Calculated properties

formula  space group  system  experimental value  method  remark  result
trigonal VTe2  P-3m1  -  -  BEEF-vdW  -  lowest zone-centre optic mode frequency (negative when imaginary) 95.51 cm^-1
rhombohedral BaHfBi2  R-3m  -  -  DFT-HSE06  -  single-crystal elastic constant C13 35.94 GPa; single-crystal elastic constant C33 81.25 GPa; single-crystal elastic constant C44 38.98 GPa; Poisson's ratio ν_H in the Hill approximation 0.266; polycrystalline longitudinal sound velocity 3.048 km/s; polycrystalline transverse sound velocity 1.720 km/s
Al5P4As  R3m  on the lattice of Ga5P4As  -  DFT-r2SCAN  -  mean NN distance 2.368 angstrom; Al-site bond length averaged over the 4 nearest neighbours 2.379 angstrom
hexagonal RbYS2  P63/mmc  -  -  DD-r2SCANH  -  calculated smallest valence-to-conduction band gap at the same k-point 4.739 eV
half-Heusler TaIrSn  -  -  smallest direct gap 2.4 eV (powder, diffuse reflectance)  AM05  -  calculated smallest valence-to-conduction band gap at the same k-point 1.529 eV
Sr2InNbO6  Fm-3m  -  -  DD-r2SCANH+SOC  -  calculated smallest valence-to-conduction band gap at the same k-point 6.199 eV
cubic Hf3As4  I-43d  -  -  DFT-r2SCAN  -  average volume per atom 19.0 Å³ per atom
rhombohedral KYSeTe  R3m  -  -  DFT-HSE06  -  calculated smallest valence-to-conduction band gap at the same k-point 3.098 eV
orthorhombic BeHgS2  Pmn21  -  -  DFT-PBEsol  doubtful  average high-frequency dielectric constant 7.564; direction-averaged n(0) 2.750
cubic NbMo  Fd-3m  on the lattice of VMo  -  DFT-r2SCAN  -  density of states within about 0.2 eV of the Fermi energy 0.537 states/eV per atom; mean Fermi velocity ⟨v_F⟩ 9.285 10⁵ m/s; ħω_p (directional average) 9.780 eV; directionally averaged resistivity–mean free path product 5.393 10⁻¹⁶ Ω m²
trigonal Ta3NbTi2C6  P3m1  -  -  TPSS  -  E_f -0.82 eV per atom
tetragonal InAl4N2As3  I-4m2  -  -  PET-OMAD-S (machine-learned potential)  -  lowest zone-centre optic mode frequency (negative when imaginary) 44.49 cm^-1
orthorhombic Al3PAs2  Imm2  at 2 GPa  -  DFT-r2SCAN  -  average volume per atom 21.5 Å³ per atom
tetragonal Cd2SiO4  I4/mmm  -  -  DFT-HSE06  -  calculated smallest valence-to-conduction band gap at the same k-point 3.715 eV
trigonal GaAl2Sb3  P3m1  -  -  GW (G₀W₀@PBE)  -  calculated smallest valence-to-conduction band gap at the same k-point 0.972 eV
cubic Rb2LiInF6  Fm-3m  -  -  DFT-r2SCAN  -  average volume per atom 14.7 Å³ per atom